## PtCu3Al6 (P3m1), under biaxial strain of +2.4% in the (0001) plane, other dimensions fixed
AM05 results
DOS within ~0.2 eV of EF: 0.290 states/eV per atom

## PtNi2CuCo4 (P4mm)
PBEsol+SOC results
DOS within ~0.2 eV of EF: 1.264 states/eV per atom
max. atomic spin moment ms: 1.720 μB
maximum magnitude of the site-projected orbital moment: 0.098 μB

## LaGa2 (P6/mmm)
PBEsol results
DOS within ~0.2 eV of EF: 0.569 states/eV per atom
average Fermi velocity: 4.471 10⁵ m/s

## Au3Al5 (Pmmm)
LDA results
DOS within ~0.2 eV of EF: 0.332 states/eV per atom

## TiCuSiP (P4/nmm), at the lattice parameters of ZrCuSiP
GAM results
DOS within ~0.2 eV of EF: 0.321 states/eV per atom

## NiAg5In4 (C2/m), under biaxial strain of +2.4% in the (001) plane, other dimensions fixed
r²SCAN results
DOS within ~0.2 eV of EF: 0.425 states/eV per atom
avg. in-plane stress (+ = tension): 3.261 GPa

## Ba2AuCuAs2 (P-6m2), P = 4 GPa
PBEsol results
DOS within ~0.2 eV of EF: 0.128 states/eV per atom

## C15 ZrCr2 (Fd-3m), +1.5% biaxial strain in the (111) plane
r²SCAN results
DOS within ~0.2 eV of EF: 0.615 states/eV per atom
E(ε) − E(0): 4.611 meV atom⁻¹
avg. in-plane stress (+ = tension): 3.363 GPa

## BaPt4Ag (F-43m)
HSE06 results
DOS within ~0.2 eV of EF: 0.394 states/eV per atom

## MgTiAg4 (Cmmm)
HSE06 results
DOS within ~0.2 eV of EF: 0.329 states/eV per atom

## Ba2Zn7Al (P-4m2)
LDA results
DOS within ~0.2 eV of EF: 0.675 states/eV per atom

## Ni3S (C2/m), P = 5 GPa
SOGGA results
DOS within ~0.2 eV of EF: 0.899 states/eV per atom

## Ti3NbSi2 (Fmm2), at the lattice parameters of ZrTi3Si2
LDA results
DOS within ~0.2 eV of EF: 0.624 states/eV per atom

## Mg3Pt2Ga4 (C2/m)
optB88-vdW results
DOS within ~0.2 eV of EF: 0.270 states/eV per atom

## Mo2P (I4/mcm)
rev-vdW-DF2 results
DOS within ~0.2 eV of EF: 0.759 states/eV per atom

## Co7Ir (P-6m2)
vdW-DF-cx results
DOS within ~0.2 eV of EF: 1.194 states/eV per atom
degree of spin polarisation around EF: -14.26 %
max. atomic spin moment ms: 1.720 μB

## YTaGe (P4/nmm)
LDA results
remark: doubtful: the average over energy may be far from the value at the Fermi level itself, and can even change the other way
DOS within ~0.2 eV of EF: 0.977 states/eV per atom

## BaSr2Zn4 (Immm)
HISS results
DOS within ~0.2 eV of EF: 0.744 states/eV per atom

## UPTe (P4/nmm)
HSE06 results
remark: doubtful: it relaxed to a cell whose proportions differ from the given one's by over 8%
DOS within ~0.2 eV of EF: 0.258 states/eV per atom
degree of spin polarisation around EF: 26.46 %
max. atomic spin moment ms: 1.948 μB
experiment: UPTe (I4/mmm): ordered moment = 1.44 μB (for U, at liquid helium temperature, by neutron diffraction)

## CoPd (Pmma), under biaxial strain of +3% in the (001) plane, other dimensions fixed
LDA results
DOS within ~0.2 eV of EF: 1.223 states/eV per atom
average Fermi velocity: 2.449 10⁵ m/s
degree of spin polarisation around EF: -77.24 %
max. atomic spin moment ms: 1.877 μB
E(ε) − E(0): 35.32 meV atom⁻¹
avg. in-plane stress (+ = tension): 13.70 GPa
experiment: unstrained CoPd (phase not stated): ordered moment = 2 μB (for Co, neutron diffraction)

## Pd3Au2Ga2 (C2/m), uniaxial strain ε = -2% along [001]
PBEsol results
remark: doubtful: the cells may differ in a second way, such as a distortion that only some of them made, so their differences needn't come from the stated change
DOS within ~0.2 eV of EF: 0.349 states/eV per atom
E(ε) − E(0): -1.377 meV atom⁻¹
uniaxial stress (+ tensile, − compressive): 0.044 GPa

## Co2PtPd (P4/nmm)
HISS results
DOS within ~0.2 eV of EF: 0.285 states/eV per atom
degree of spin polarisation around EF: -29.51 %
max. atomic spin moment ms: 2.435 μB

## TaPd6Sb (P4/mmm)
PBEsol results
DOS within ~0.2 eV of EF: 0.588 states/eV per atom
Voigt–Reuss–Hill shear modulus: 66.49 GPa
Young's modulus E in the Hill approximation: 179.0 GPa
elastic stiffness constant C11: 276.8 GPa
elastic stiffness constant C12: 161.2 GPa
elastic stiffness constant C13: 153.6 GPa

## TiAu8 (I4/mmm)
TM results
DOS within ~0.2 eV of EF: 0.715 states/eV per atom

## PtCo3Al4 (P4/mmm)
rSCAN results
DOS within ~0.2 eV of EF: 0.290 states/eV per atom

## CoPdGeSi3 (R3m)
r2SCAN-L results
DOS within ~0.2 eV of EF: 0.262 states/eV per atom

## AuGaO2 (P6_3/mmc)
PBEsol+SOC results
DOS within ~0.2 eV of EF: 0.101 states/eV per atom

## MnRhCoSi (F-43m), (001) plane strained biaxially by -3%
r²SCAN results
DOS within ~0.2 eV of EF: 0.237 states/eV per atom
average Fermi velocity: 6.488 10⁵ m/s
degree of spin polarisation around EF: 96.21 %
max. atomic spin moment ms: 3.503 μB
μ_orb of the most magnetic element: 0.017 μB
E(ε) − E(0): 20.61 meV atom⁻¹

## NbW4Mo5 (P4/mmm), +1% uniaxial strain along [001]
r²SCAN results
remark: doubtful
DOS within ~0.2 eV of EF: 0.579 states/eV per atom

## NpCuPO (P4/nmm)
LDA results
DOS within ~0.2 eV of EF: 1.363 states/eV per atom
degree of spin polarisation around EF: 95.72 %
max. atomic spin moment ms: 3.134 μB

## CaMg2Co (Cmcm)
PBEsol results
DOS within ~0.2 eV of EF: 0.667 states/eV per atom

## Pt2Pb5 (R-3m)
HSE06 results
DOS within ~0.2 eV of EF: 0.482 states/eV per atom
Voigt–Reuss–Hill shear modulus: 19.00 GPa
Young's modulus E in the Hill approximation: 52.07 GPa
elastic stiffness constant C11: 94.64 GPa
elastic stiffness constant C12: 54.79 GPa
elastic stiffness constant C13: 57.61 GPa